Simulation summary

Formula  Space group  Functional  Cell volume per atom [Å3/atom]  experiment
orthorhombic CaSiN₂  -  DFT-r2SCAN  12.1  volume 12.11 Å³/atom (150 K, diffraction)
Ag₂Nb(S₂)(P₂S₆)  Pnma, No. 62  BLYP  24.4  volume 20.92 Å³/atom (diffraction)
UAl3  Pm-3m  PET-OMat (a learned potential that was trained on PBE), at its own relaxed structure and not DFT's  19.4  volume 19.23 Å³/atom (diffraction)
EuPO4  P21/c  BEEF-vdW  12.7  volume 11.57 Å³/atom (diffraction)
Ag₂PdO₂  Immm, No. 71  LAK  14.7  volume 13.56 Å³/atom (diffraction)
2H-MoSe₂  -  vdW-DF-cx  20.1  -
Na₂Ti₆O₁₃  C2/m, No. 12  DFT-r2SCAN  12.2  volume 12.20 Å³/atom (diffraction)
tetragonal V₅Si₃  -  SCAN  12.8  volume 13.21 Å³/atom (diffraction)
Cs₂SnP₂Se₆  P2₁/c, No. 14  optB86b-vdW  32.5  volume 32.97 Å³/atom (293 K, diffraction)
zircon-type YAsO4  I41/amd  revTPSS  13.3  volume 12.40 Å³/atom (diffraction)
marcasite-type FeSe₂  -  MS2  16.4  volume 16.51 Å³/atom (148 K, diffraction)
Sm₂Ti₂O₅S₂  I4/mmm, No. 139  optB88-vdW  15.4  volume 15.22 Å³/atom (diffraction)
anatase TiO2  I41/amd  revPBE+D3  11.4  volume 11.35 Å³/atom (298 K, diffraction)
A15 Nb₃Ge  Pm3̄n, No. 223  DFT-PBEsol  16.6  volume 17.25 Å³/atom (diffraction)
TiOBr  Pmmn, No. 59  DFT-PBEsol  18.2  volume 18.77 Å³/atom (diffraction)
B1 LiH  -  revPBE+D3  6.8  volume 8.16 Å³/atom (diffraction)